LDA gives Hf4ZrC5 (R-3m) (-2.25% biaxial strain in the (0001) plane) a density of states within about 0.2 eV of the Fermi level of 0.144 states/eV per atom.

MACE-MPA-0+D3(BJ) (machine-learned potential) gives rhombohedral silver tantalum niobium oxide (Ag2TaNbO6) (R-3) a bulk modulus of 180 GPa.

When CeAuSn (P63mc) is measured, the volume is 24.89 Å³/atom (diffraction). PBEsol gives hexagonal CeAuSn intermetallic (P6_3mc) a volume of 23.9 Å³ per atom.

PET-MAD-S 1.6+D3(BJ) (machine-learned potential) predicts that hexagonal Al2SeS (P-6m2) has a formation energy of -0.93 eV per atom.

r2SCAN gives Cd4Hg2S3Se3 (P3m1) a hole mass (harmonic mean over directions) of 0.209 m_e.

r²SCAN+rVV10 predicts that monoclinic tantalum platinum sulfide (TaPtS4) (P2/m) (remark: doubtful: it includes the strain energy of another functional's geometry) has a formation energy of -0.75 eV per atom.

r2SCAN gives tetragonal iron manganese carbide (FeMn7C2) (P4/mmm) a net magnetic moment of 1.98 μB per atom.

r2SCAN predicts that triclinic CsSb2Se4 (P-1) has a hole mass (harmonic mean over directions) of 0.568 m_e.

PBE predicts that trigonal In2Ga4As5Sb (P3m1) (+1% strain applied along the [11-20] axis) has an energy relative to the unstrained cell of 0.684 meV/atom and a uniaxial stress, positive in tension of 0.789 GPa.

PBE+D3(BJ) gives Li2ZnGeO4 (C2/m) a computed band gap of 2.38 eV.

PET-OMAD-S (machine-learned potential) predicts that monoclinic hafnium tantalum carbide (HfTa2C3) (P2_1/m) has a shear modulus (Hill average) of 167.2 GPa, a Young's modulus (Hill average) of 418.8 GPa, a highest zone-centre vibration of the computed cell of 667.3 cm⁻¹, an energy relative to the P2/m order of -9.354 meV/atom, a Poisson's ratio (Hill average) of 0.252 and a longitudinal speed of sound in a polycrystal of 5.979 km/s.

MACE-MPA-0 (machine-learned potential) gives monoclinic BaSeS (Cc) a shear modulus (Hill average) of 10.97 GPa and a Young's modulus (Hill average) of 29.41 GPa.

r2SCAN predicts that Al2GeSiO7 (Cm) has a mean distance from the Al site to its 6 nearest neighbours of 2.048 Å.

PBE0@PBE gives monoclinic gallium tin oxide (Ga4SnO8) (C2/m) a computed smallest direct gap of 4.671 eV.

RPBE predicts that NaLiTaNbO6 (R3) (+1% uniaxial strain along [1-100]) (remark: doubtful) has a hole mass (harmonic mean over directions) of 3.270 m_e.

PBEsol gives monoclinic nickel palladium silicide (NiPdSi2) (P2_1) (at 4 GPa) a longest distance from Ni to its first shell of neighbours of 2.775 Å and a change in volume of -2.098 %.

PBEsol predicts that orthorhombic InGaPSb (Pmm2) has a volume of 26.9 Å³ per atom.

PBEsol gives rhombohedral cadmium copper sulfide (CdCuS2) (R3m) a volume of 20.5 Å³ per atom.

PBEsol gives tetragonal hafnium titanium vanadium nitride (HfTiVN3) (I4mm) (-1.2% (001) biaxial strain) a density of states within about 0.2 eV of the Fermi level of 0.472 states/eV per atom, an energy relative to the unstrained cell of 7.042 meV/atom and a mean in-plane stress, positive in tension of -9.512 GPa.

PBEsol gives orthorhombic TaW intermetallic (Cmmm) (+3% strain applied along the [100] axis) a density of states within about 0.2 eV of the Fermi level of 0.701 states/eV per atom, a mean Fermi velocity of 6.674 10⁵ m/s, an energy relative to the unstrained cell of 10.73 meV/atom and a uniaxial stress, positive in tension of 7.338 GPa.

PBEsol predicts that pre-perovskite PbTiO3 (I4/m) (+2% biaxial strain in the (110) plane) has a hole mass (harmonic mean over directions) of 1.097 m_e, an energy relative to the unstrained cell of 5.691 meV/atom and a mean in-plane stress, positive in tension of 3.280 GPa.

PBEsol predicts that trigonal barium strontium zirconium oxide (Ba2SrZr3O9) (P-3m1) has a computed smallest direct gap of 3.319 eV.

HSE06 gives trigonal Ga2Al3BN6 (P3m1) a computed band gap of 4.16 eV.

PET-OMat-S+D3(BJ) (machine-learned potential) predicts that ZrPtS4 (P2/m) (-1.5% uniaxial strain along [010]) has an energy relative to the unstrained cell of 1.883 meV/atom and a uniaxial stress, positive in tension of -2.116 GPa.

PBE+D3 predicts that tetragonal Na2Ag2SeTe (P4mm) (remark: doubtful: the gap is so narrow that the bands may be inverted) has a mean electron effective mass of 0.06 electron masses.

r²SCAN+rVV10 gives Pb2TiSnO6 (I4/m) a mean electron effective mass of 0.37 electron masses.

PBE gives tetragonal WPt intermetallic (P4/mmm) (-4.5% strain applied along the [110] axis) (remark: without LO-TO splitting) a highest zone-center phonon frequency of 164 cm⁻¹.

r2SCAN predicts that orthorhombic lead tin tetrafluoride (C222_1) (-1% (010) biaxial strain) has an energy relative to the unstrained cell of 1.702 meV/atom and a mean in-plane stress, positive in tension of -1.000 GPa.

PET-OMAD-S (machine-learned potential) gives tetragonal GeZnTe2 (I4/mcm) a volume of 24.2 Å³ per atom.

GW (G0W0@PBE) gives trigonal lanthanum yttriate (P3m1) a computed smallest direct gap of 6.028 eV.

In the lab, ZnTe (P63mc) shows a band gap of 2.3 eV (nanostructure, micro-photoluminescence of single nanowires at room temperature). revPBE gives wurtzite ZnTe (P63mc) a computed smallest direct gap of 1.468 eV.

vdW-DF predicts that orthorhombic GaAl2P2N (Imm2) has a computed band gap of 0.95 eV.